Calculated properties

When B6P (R-3m) (on the r2SCAN structure) is calculated with evGW0, the computed band gap is 3.44 eV. Experimentally, it has a band gap of 3.35 eV. When neodymium orthoferrite (Pnma, no. 62) (at the r2SCAN+U geometry) is calculated with HISS (remark: 4f levels left out), the computed band gap is 4.61 eV. Measurements on it find an optical gap of 2.06 eV (orthorhombic). We ran PBE0 on nickel orthoborate (Pnnm, no. 58) and found that its computed band gap is 5.68 eV. When Na2MnGe2Se6 (I4/mcm, no. 140) (geometry from r2SCAN plus rVV10 nonlocal correlation) is calculated with PBE0, the computed band gap is 3.03 eV. As measured, it has an optical gap of 1.93 eV (an indirect gap, at an unstated temperature, by UV-vis-NIR spectroscopy). When LiN3 (C2/m) is calculated with RPBE, the computed band gap is 3.94 eV. When perovskite lanthanum scandate is calculated with BLYP, the computed band gap is 3.86 eV. As measured, LaScO3 (Pnma) has a band gap of 6.0 eV (onset of optical conductivity). When rhombohedral Sb2Te3 (R-3m) (on the r2SCAN+rVV10 structure) is calculated with LAK, the computed band gap is 0.23 eV. In the lab, it shows a band gap of 0.28 eV. When cobalt phosphorus trisulfide (C2/m, no. 12) is calculated with HSEsol, the computed band gap is 2.67 eV. We ran HSEsol on CsYZnSe3 (Cmcm, no. 63) and found that its computed band gap is 2.98 eV. Experimentally, it has a band gap of 2.41 eV (orthorhombic, single crystal, (010) face). We ran r2SCAN+D4 on B3 beryllium telluride and found that its computed band gap is 2.35 eV. In the lab, BeTe (F-43m) shows a band gap of 2.8 eV (indirect). We ran G0W0@r2SCAN on Li2In2GeS6 (Cc, no. 9) (r2SCAN-optimized structure) and found that its computed band gap is 3.80 eV. As measured, it has a band gap of 3.45 eV. We ran mBJ on Cs2SnP2Se6 (P21/c) (on the r2SCAN+rVV10 structure) and found that its computed band gap is 2.43 eV. As measured, it has a band gap of 2.06 eV (monoclinic). We ran QSGW with the vertex on Sr-åkermanite (strontium magnesium disilicate) (r2SCAN-optimized structure) and found that its computed band gap is 8.97 eV. As measured, it has an optical gap of 7.29 eV (powder, 10 K, host exciton peak in synchrotron VUV excitation spectrum). We ran r2SCAN+D4 on blue vitriol (CuSO4·5H2O) and found that its computed band gap is 1.60 eV. We ran QSGW with the vertex on CsCl-type cesium bromide (geometry from r2SCAN plus rVV10 nonlocal correlation) and found that its computed band gap is 7.57 eV. In the lab, it shows a band gap of 7.3 eV (CsCl type, mostly low-temperature values). When lacunar spinel GaV4Se8 (F-43m, no. 216) is calculated with HSEsol, the computed band gap is 0.71 eV. Measurements on it find a band gap of 0.17 eV (cubic lacunar spinel, single crystal, 300 K, infrared reflectivity). When kesterite CZTS is calculated with HSEsol, the computed band gap is 1.42 eV. We ran G0W0@r2SCAN on Na2In2GeS6 (Cc) (on the r2SCAN+rVV10 structure) and found that its computed band gap is 4.05 eV. As measured, it has a band gap of 3.17 eV (powder, 298 K, UV-vis diffuse reflectance). We ran PBE0 on pyrite-type osmium disulfide (Pa-3, no. 205) and found that its computed band gap is 1.78 eV. Experimentally, it has an optical gap of 2.0 eV (300 K, direct). We ran G0W0@r2SCAN on zinc-blende aluminum arsenide (r2SCAN-optimized structure) and found that its computed band gap is 2.45 eV. Measurements on it find a band gap of 2.16 eV (cubic, indirect). We ran r2SCAN+D4 on Al2Mo3O12 (P21/c) and found that its computed band gap is 4.26 eV. When zircon-type lutetium phosphate is calculated with optB88-vdW, the computed band gap is 5.96 eV. When it is measured, the band gap is 8.3 eV. When Cs2Hg3S4 (Ibam) is calculated with MS2, the computed band gap is 2.27 eV. Experiment gives it a band gap of 2.81 eV (direct). When ordered Ba0.6Sr0.4TiO3 (C2/m, no. 12) (r2SCAN-optimized structure) is calculated with LC-ωPBE, the computed band gap is 8.50 eV. As measured, Ba0.6Sr0.4TiO3 (alloy, Pm-3m) has an optical gap of 3.1 eV (ceramic, UV-vis absorption).